Calculated properties

crystal  symmetry  method  volume [Å³ per atom]  lab value
Fe₅Si₃  P6₃/mcm  r²SCAN  11.4  volume = 11.58 Å³/atom (diffraction)
Ca₄AgO₅  C2/m  r²SCAN  13.6  -